DFT results

Task: estimate the PBEsol result for ScGe [Cmcm] (-1% biaxial strain in the (100) plane).
Answer: average DOS within approximately ±0.2 eV of the Fermi level 0.491 states/eV per atom, average band velocity magnitude at E$_F$ 4.483 10⁵ m/s, strain-induced change in total energy 2.484 meV/atom and average in-plane stress (σ$_{xx}$ + σ$_{yy}$)/2 (tensile > 0) -1.980 GPa

Task: estimate the PBEsol result for Ce2SnPbO6 [R3] (remark: doubtful).
Answer: harmonic mean of the directional hole effective masses 1.922 m₀

Q: What does revTPSS give for hexagonal Zn$_2$PBr [#187]?
A: The V/N is 21.4 A^3/atom.

In the lab, In0.5Al0.5P (zincblende random alloy, F-43m) shows a smallest direct gap of 2.6 eV (film, low-temperature optical absorption).
Task: estimate the PBE+D3(BJ) result for CuPt-ordered InAlP$_2$ [#160].
Answer: computed minimum direct band gap 1.562 eV

Q: What does PBE0 give for Bi3SbSe3Te3 [Cm]?
A: The computed minimum direct band gap is 0.949 eV.

Task: estimate the PET-OMat-S (machine-learned potential) result for monoclinic LuScGa$_6$N$_8$ [#12].
Answer: lowest Γ-point phonon frequency excluding acoustic modes (imaginary reported as negative) -158.8 cm⁻¹

Q: What does PBE give for monoclinic Pb$_2$STe [#12]?
A: The harmonic mean of the directional hole effective masses is 0.344 m₀.

Q: What does HSE06@PBE give for a 2D sheet of Sb$_2$SeTe$_2$ (+1% uniaxial strain along a shortest lattice vector)?
A: The computed E$_g$ is 1.13 eV.